Compound & Symmetry & Case & Method & Remark & Result & measured \\
\hline
CsCl-type HfCo & - & - & r²SCAN & doubtful & DOS spin polarization near E$_{F}$ 63.62 % & - \\
Sr$_{2}$HfTiO$_{6}$ & I4/m & +1.2% biaxial strain in the (001) plane & PBEsol & - & energy relative to the unstrained structure 3.267 meV atom⁻¹; mean biaxial stress (tension positive) 3.672 GPa & - \\
TaW$_{2}$ & Fmmm & +2.4% uniaxial strain along [001] & SCAN & - & calculated energy band gap 0.00 eV & - \\
Si$_{7}$C & Amm2 & -2.4% biaxial strain in the (001) plane & GFN1-xTB (tight binding) & - & calculated energy band gap 0.00 eV & - \\
WMoO$_{6}$ & - & two-dimensional (2D) nanosheet, +2% uniaxial strain in its plane, at right angles to a shortest lattice vector, other dimensions held & PBEsol & doubtful & ionization energy 8.71 eV & - \\
InAlSb$_{2}$ & P$\bar{4}$m2 & - & PBE+D3(BJ) & without LO-TO splitting & highest Γ-point phonon frequency 313 cm-1 & - \\
LaTa$_{3}$O$_{9}$ & C2/m & -1.6% uniaxial strain along [001] & SevenNet-0 (machine-learned potential) & - & volume 14.4 Å^3/atom & unstrained LaTa3O9 (Pnma): volume 12.11 Å³/atom (diffraction) \\
HfZrS$_{2}$Se$_{2}$ & Pm & - & PBE+D3(BJ) & - & lowest optical-branch frequency at the BZ center (negative for an imaginary mode) 64.79 cm-1 & - \\
Hf4SSe6Te & P3m1 & +1.5% uniaxial strain along [1-100] & PBE+D3(BJ) & - & unit-cell parameter a 3.749 Å; lattice parameter c 24.45 Å; crystal density 7.584 g cm⁻³; mean nearest-neighbour distance 2.661 Å; minimum first-shell distance around Se 2.641 Å; longest Se bond length in the first coordination shell 2.697 Å & - \\
KCs$_{3}$BrICl$_{2}$ & P4/mmm & +3% shear strain between [001] and [100] & PBEsol & - & electron effective mass m* 0.40 m₀ & - \\
trigonal VPtSe2Te2 & P3m1 & - & LDA & - & density of states within about 0.2 eV of the Fermi energy 0.533 states/eV per atom; DOS spin polarization near E$_{F}$ 71.56 %; maximum site-projected spin moment 1.410 μ_B & - \\
Pb3Tl2O5F2 & I4/mmm & on the lattice of Pb3In2O5F2 & r²SCAN & - & electron effective mass m* 0.48 m₀ & - \\
K4HgCS & R3m & +2% biaxial strain in the (0001) plane & PBE & - & energy relative to the unstrained structure 3.495 meV atom⁻¹; mean biaxial stress (tension positive) 0.881 GPa & - \\
IrAu2CdZn4 & R-3m & - & PBEsol & - & crystal density 13.10 g cm⁻³; mean nearest-neighbour distance 2.626 Å; unit-cell parameter a 4.396 Å; lattice parameter c 21.80 Å; mean bond length between the Ir site and its 8 nearest neighbours 2.630 Å & - \\
FeAl & Pm$\bar{3}$m & - & PBEsol & - & net spin moment 0.33 μB per atom & - \\
Ti$_{4}$In$_{2}$CO & P$\bar{3}$m1 & -1.5% biaxial strain in the (0001) plane, other dimensions held & PBEsol+U & - & density of states within about 0.2 eV of the Fermi energy 0.486 states/eV per atom & - \\
GaAl4P4As & R3m & - & PET-OMat-S (machine-learned potential) & - & volume 21.4 Å^3/atom & - \\
Se & P3$_{1}$21 & - & PBE+D3(BJ) & - & elastic stiffness coefficient c$_{13}$ 26.79 GPa; elastic stiffness coefficient c$_{33}$ 98.57 GPa; elastic stiffness coefficient c$_{44}$ 37.20 GPa; ν$_{H}$ 0.220 & C13 20.2 GPa (at room temperature, on a single crystal), C33 74.1 GPa, C44 14.9 GPa (hexagonal, single crystal, 300 K), Poisson's ratio 0.27 (trigonal, isotropic value calculated from elastic data) \\
Sb$_{4}$NI & P3m1 & - & rev-vdW-DF2 & - & formation energy per atom 0.23 eV/atom & - \\
HfTi$_{3}$O$_{8}$ & Cmmm & - & PBEsol & - & volume 10.8 Å^3/atom & - \\
SnGeSi10 & Cm & - & PBE & doubtful & electron effective mass m* 0.30 m₀ & - \\
Zr$_{4}$Co$_{7}$Ge$_{6}$ & Im$\bar{3}$m & -3% uniaxial strain along [001] & MACE-MPA-0 (machine-learned potential) & - & volume 14.4 Å^3/atom & - \\
Mg$_{5}$Se$_{4}$Te & I$\bar{4}$m2 & - & PET-OMat-S+D3(BJ) (machine-learned potential) & - & volume 27.2 Å^3/atom & - \\
CaBGeN & P4/nmm & - & MACE-MPA-0 (machine-learned potential) & - & volume 13.8 Å^3/atom & - \\